Simulation summary

Task: estimate the PBEsol result for the silver aluminum oxide AgAl2O4 (P21/m, monoclinic).
Answer: atomic volume 10.8 Å³ per atom

Task: estimate the r2SCAN result for the barium hafnium tantalum oxide Ba2HfTaO6 (P63/mmc, hexagonal).
Answer: atomic volume 14.5 Å³ per atom

Q: What does HSE06 give for RuCu2SiSe4 (I-42m, tetragonal)?
A: The atomic volume is 21.9 Å³ per atom.

Task: estimate the r2SCAN+U result for GdCu31O48 (R3).
Answer: atomic volume 9.6 Å³ per atom

Task: estimate the r2SCAN result for the barium copper phosphide BaCu2P4 (Fddd, orthorhombic).
Answer: atomic volume 18.8 Å³ per atom

Task: estimate the PBEsol result for Ta2Hf2C3As (P63/mmc, hexagonal).
Answer: atomic volume 13.0 Å³ per atom

Task: estimate the r2SCAN+U result for the magnesium manganese oxide Mg10Mn3O16 (C2/m, monoclinic).
Answer: atomic volume 10.0 Å³ per atom

Q: What does r2SCAN give for GeSi3O8 (Cc, monoclinic)?
A: The atomic volume is 11.8 Å³ per atom.

Q: What does r2SCAN give for the calcium chromium nitride Ca2CrN3 (C2/c, monoclinic)?
A: The atomic volume is 13.6 Å³ per atom.
Experimentally, Ca2CrN3 (P-1) has a volume of 13.78 Å³/atom (173 K, diffraction).

Q: What does r2SCAN+rVV10 give for NaSnP (P63mc)?
A: The atomic volume is 25.1 Å³ per atom.

Task: estimate the r2SCAN+rVV10 result for 2H-MoS2 (P63/mmc).
Answer: atomic volume 18.1 Å³ per atom
When it is measured, the volume is 17.86 Å³/atom (diffraction).

Q: What does r2SCAN give for Al5Zn6Mg4Li4NaTe20 (I-4, tetragonal)?
A: The atomic volume is 30.6 Å³ per atom.

Task: estimate the r2SCAN result for Hf5Pb2B8 (C2/m).
Answer: atomic volume 13.2 Å³ per atom

Task: estimate the r2SCAN result for the Pt-In-Ga compound Pt3InGa5 (Imm2, orthorhombic).
Answer: atomic volume 18.2 Å³ per atom

Q: What does r2SCAN give for InMo3Te3 (P63/m)?
A: The atomic volume is 26.2 Å³ per atom.

Q: What does r2SCAN give for the scandium aluminum nitride ScAl3N4 (Pmn21, orthorhombic)?
A: The atomic volume is 11.3 Å³ per atom.

Task: estimate the r2SCAN+U+rVV10 result for the cesium yttrium titanium oxide Cs2Y2Ti3O10 (C2/c, monoclinic).
Answer: atomic volume 14.0 Å³ per atom

Q: What does r2SCAN give for In2ZnSiN4 (Pna21, orthorhombic)?
A: The atomic volume is 12.7 Å³ per atom.

Q: What does r2SCAN give for the Mn-Pd-Cu compound MnPd8Cu2 (C2/m, monoclinic)?
A: The atomic volume is 14.3 Å³ per atom.

Task: estimate the r2SCAN+rVV10 result for HfGe (Cmcm).
Answer: atomic volume 17.9 Å³ per atom

Task: estimate the r2SCAN result for the magnesium tantalum nitride Mg2TaN3 (Cmcm, orthorhombic).
Answer: atomic volume 12.2 Å³ per atom

Task: estimate the r2SCAN+rVV10 result for CuPt7Sn8Te8 (P1).
Answer: atomic volume 23.1 Å³ per atom

Q: What does HSE06 give for Ga2C3N6 (R-3c, rhombohedral)?
A: The atomic volume is 11.5 Å³ per atom.

Task: estimate the r2SCAN+rVV10 result for Ba3Ir4Ge16 (I4/mmm).
Answer: atomic volume 20.7 Å³ per atom